First-principles data

| Crystal | Space group | Case | Functional | Remark | Result | expt. |
|---|---|---|---|---|---|---|
| In2GaAlAs4 | P3m1 | - | LDA | doubtful: it includes the strain energy of another functional's geometry | heat of formation -0.24 eV per atom | - |
| SnZrSr2O6 | P4/mmm, no. 123 | - | GGA-PBE | - | V/N 14.3 Å³/atom | - |
| Al | P6/mmm, no. 191 | - | EAM (force field) | - | V/N 17.0 Å³/atom | Al (Fm-3m): volume 16.41 Å³/atom (diffraction) |
| ordered MoS1.5Se0.5 | P3m1, no. 156 | +1% [1-100] uniaxial strain, lateral dimensions fixed | r²SCAN | - | computed electronic band gap 0.78 eV | MoS1.5Se0.5 (alloy, P63/mmc): optical gap 1.79 eV (1 layer, photoluminescence) |
| SbGa2P2As | Imm2, no. 44 | - | GGA-PBE | - | computed electronic band gap 0.00 eV | - |
| B4N3As | Pmm2 | +1% biaxial strain in the (100) plane | GGA-PBEsol | - | V/N 7.6 Å³/atom | - |
| AlBiO3 | R3c, no. 161 | keeping the BiRuO3 lattice | PW91 | - | computed Eg^dir 2.803 eV | - |
| WGeSi | I4mm | -1.5% biaxial strain in the (001) plane | PET-MAD-S 1.6 (machine-learned potential) | - | energy difference ΔE with respect to the unstrained lattice 8.427 meV/atom; average in-plane stress (tensile positive) -6.590 GPa | - |
| antiperovskite InSc3N | - | - | MS2 | - | average DOS within approximately ±0.2 eV of the Fermi level 0.491 states/eV per atom | - |
| InS | - | sheet, +1.5% biaxial strain in its plane | GGA-PBE | - | valence band maximum below the vacuum level 6.27 eV | - |
| ordered CuS0.5Se0.5 | P3m1, no. 156 | P = 5 GPa | GGA-PBE | - | a-axis length 3.814 Å; length of lattice vector c 16.73 Å; crystallographic density Dx 5.629 g/cc; average nearest-neighbor distance 2.261 Å; shortest Cu–X distance (X in the first shell) 2.216 Å; longest Cu bond length in the first coordination shell 2.357 Å | - |
| SnZrHf2S8 | P2/m, no. 10 | +1.2% isotropic strain within the (001) plane | PBE+D3(BJ) | - | computed electronic band gap 0.00 eV | - |
| Bi4PO4Cl | C2/m, no. 12 | -3% isotropic strain within the (001) plane | HSE06@PBE | - | computed electronic band gap 0.82 eV | - |
| HfNBr | - | sheet, +3% biaxial strain in its plane | GGA-PBEsol | - | average nearest-neighbor distance 2.341 Å; vertical height h between the lowest and highest atoms 5.700 Å; shortest N–X distance (X in the first shell) 2.141 Å; longest N bond length in the first coordination shell 2.173 Å | - |
| Al2GaB3Sb6 | P3m1, no. 156 | - | GGA-PBEsol | - | second-order elastic constant C44 31.79 GPa; νH 0.273; Vickers hardness (empirical model) 5.467 GPa; polycrystalline P-wave velocity 4.662 km s⁻¹; vt (polycrystal) 2.607 km s⁻¹; Debye temperature (elastic) 303.7 K | - |
| Al3InN2As2 | P3m1 | P3m1 order with 28% unlike pairs | revPBE+D3(BJ) | - | average DOS within approximately ±0.4 eV of the Fermi level 0.137 states/eV per atom | - |
| CuW | Pm-3m, no. 221 | - | EAM (force field) | - | V/N 14.0 Å³/atom | - |
| Pt3CoFe3 | Cm, no. 8 | - | GGA-PBE | - | magnetization M 1.59 Bohr magnetons per atom | - |
| ordered In0.5Al0.5N | Cm, no. 8 | - | MACE-MPA-0+D3(BJ) (machine-learned potential) | - | V/N 12.8 Å³/atom | - |
| Ru2CoP2O10 | P21/c, no. 14 | - | PBE+U | - | magnetization M 0.00 Bohr magnetons per atom | - |
| ordered AlSb0.5As0.5 | Ima2, no. 46 | - | LDA | doubtful: it includes the strain energy of another functional's geometry | heat of formation -0.29 eV per atom | - |
| NiPtGeSi | Pm, no. 6 | +1.5% strain applied along the [010] axis | GGA-PBE | - | average DOS within approximately ±0.2 eV of the Fermi level 0.325 states/eV per atom; energy difference ΔE with respect to the unstrained lattice 0.832 meV/atom; uniaxial stress (tension positive) 1.333 GPa | - |
| MnNiSb6 | C2/m | - | PET-OMat-S (machine-learned potential) | - | Voigt–Reuss–Hill shear modulus 44.71 GPa; Young's modulus (Voigt–Reuss–Hill average) 108.3 GPa; νH 0.211; polycrystalline P-wave velocity 4.148 km s⁻¹; vt (polycrystal) 2.510 km s⁻¹; Debye temperature (elastic) 283.7 K | - |
| In4TeSeS2 | P3m1, no. 156 | ordered, space group P3m1, 12% unlike pairs | PET-OMat-S+D3(BJ) (machine-learned potential) | - | V/N 29.3 Å³/atom | - |
| Ga3AlPAs3 | Pm, no. 6 | - | PBE+SOC | doubtful: it includes the strain energy of another functional's geometry | heat of formation -0.40 eV per atom | - |
| Cu5Ni | C2/m, no. 12 | -2.25% isotropic strain within the (001) plane | LDA | - | V/N 10.6 Å³/atom | - |
| AgNa4Cl5 | Immm, no. 71 | - | PBE0@PBE | - | computed Eg^dir 5.369 eV | - |
| Ti3S5Se | - | freestanding sheet, keeping the Hf3S5Se lattice | GGA-PBEsol | doubtful | electron affinity χ 5.57 eV | - |
| AlLuO3 | I4/mcm, no. 140 | - | GGA-PBE | - | V/N 9.9 Å³/atom | - |
| MoTiN2 | P-3m1, no. 164 | +1% isotropic strain within the (0001) plane | GGA-PBE | - | a-axis length 2.893 Å; length of lattice vector c 5.543 Å; crystallographic density Dx 7.103 g/cc; average nearest-neighbor distance 2.155 Å; shortest Ti–X distance (X in the first shell) 2.139 Å; longest Ti bond length in the first coordination shell 2.139 Å | - |
| NiPtCo2 | Cmmm, no. 65 | - | r²SCAN | - | average DOS within approximately ±0.2 eV of the Fermi level 0.778 states/eV per atom; average band velocity magnitude at EF 3.978 10⁵ m/s; spin polarization near the Fermi level -62.23 %; largest local magnetic moment (spin contribution) 2.047 μB | - |
| Ga6PAs5 | P3m1, no. 156 | - | revPBE+D3 | doubtful: it includes the strain energy of another functional's geometry | heat of formation -0.37 eV per atom | - |